Crystal & Symmetry & System & lab value & Method & Computed energy band gap [eV] \\
\hline
ordered PtGeTe$_{0.5}$Se$_{0.5}$ & P2$_1$, #4 & - & - & DFT (PBEsol) & 0.15 \\
V$_2$WSi$_6$ & C222, #21 & [001] axis strained uniaxially by +2% & - & hybrid DFT (HSE06) & 0.00 \\
Ag2HgSiS4 & Pmn21 & -4.5% biaxial strain in the (001) plane, other dimensions held & - & PBE0 & 2.58 \\
Hf$_3$NbC$_2$Si$_2$ & P3m1, #156 & [1$\bar{1}$00] axis strained uniaxially by +1.5% & - & DFT (r2SCAN) & 0.00 \\
Hg$_2$SiSe$_4$ & I$\bar{4}$2m, #121 & at the lattice parameters of Hg$_2$SiS$_4$ & - & DD-RSH-CAM & 1.97 \\
Ga$_4$SiC$_4$ & P6$_3$mc, #186 & - & - & DFT (PBEsol) & 0.72 \\
CoCuAuNi2 & P4mm & -1.6% biaxial strain in the (001) plane & - & HISS & 0.00 \\
Au$_3$NbS$_2$Se$_2$ & Cmm2, #35 & - & - & LDA+SOC & 0.26 \\
Sc$_5$HfAu$_4$ & P4/mmm, #123 & - & - & hybrid DFT (HSE06) & 0.00 \\
GeBi$_2$Sb$_2$Se$_7$ & P3m1, #156 & - & - & DFT (LDA) & 0.00 \\
CClN & Imm2, #44 & - & - & rVV10 & 5.02 \\
rorisite (CaFCl) & P4/nmm & +2.4% biaxial strain in the (001) plane & - & DFT (PBEsol) & 5.54 \\
CaLa$_2$ZrO$_6$ & R$\bar{3}$, #148 & - & - & vdW-DF-cx & 4.26 \\
CrFeH & Pmma, #51 & +1.5% (100) biaxial strain & - & optB88-vdW & 0.00 \\
C$_{12}$H$_8$N$_2$O$_4$ & P$\bar{1}$, #2 & - & - & mBEEF & 2.64 \\
ordered Hf$_{0.5}$Ti$_{0.5}$Br$_3$ & P$\bar{3}$1m, #162 & +3% (11$\bar{2}$0) biaxial strain & - & rev-vdW-DF2 & 0.00 \\
C$_8$H$_{12}$N$_4$ & P$\bar{1}$, #2 & - & - & SCAN+rVV10 & 3.38 \\
MgZr$_4$N$_5$ & Immm, #71 & -1.5% (001) biaxial strain & - & AM05 & 0.00 \\
rutile-type TaO$_2$ & - & [100] axis strained uniaxially by +2.25% & TaO2 (P42/mnm): band gap 0.3 eV (film, spectroscopic ellipsometry) & hybrid DFT (HSE06) & 0.00 \\
ordered CdSe$_{0.75}$Te$_{0.25}$ & P4/mmm, #123 & - & - & hybrid DFT (HSE06) & 0.00 \\
ordered ZnSiP$_{1.5}$Sb$_{0.5}$ & C2, #5 & at the lattice parameters of Zn$_2$Si$_2$P$_3$As & - & M05 & 2.28 \\
C3H5NSe2 & P-1 & - & - & HSE06+D3(BJ) & 3.61 \\
AgAl & P213 & - & - & WC & 0.00 \\
Sn2HfGe3Se12 & P1 & - & - & TASK & 1.96 \\
NbAl$_3$ & Pmm2, #25 & - & NbAl3 (phase not stated): band gap 0 eV (metallic, no gap) & hybrid DFT (HSE06) & 0.00 \\
CdO & P42/mmc & - & CdO (Fm-3m): optical gap 2.1 eV (mostly optical data, may exceed electronic gap) & hybrid DFT (HSE06) & 0.00 \\
C$_4$O$_2$Se$_4$ & P2$_1$/c, #14 & P = 1.5 GPa & - & HSE06+D3 & 3.35 \\
U$_3$O$_8$ & Cmmm, #65 & relaxed from Cmmm & U3O8 (Amm2): band gap 1.89 eV (film, UV-vis spectroscopy) & PBEsol+U+SOC & 1.04 \\
C$_{16}$H$_{11}$N$_3$ & P$\bar{1}$, #2 & P = 3 GPa & - & mTASK & 2.15 \\
chalcopyrite CdGeP$_2$ & - & +1.5% (001) biaxial strain & unstrained CdGeP2 (I-42d): band gap 1.8 eV & DFT (LDA) & 0.58 \\
Ba$_3$Sr$_3$Ir$_3$Al$_2$Ga & Cm, #8 & [010] axis strained uniaxially by -0.8% & - & DFT (PBEsol) & 0.00 \\
C$_{10}$H$_{16}$N$_2$O$_8$Pd & P1, #1 & P = 1.5 GPa & - & r2SCANh & 3.81 \\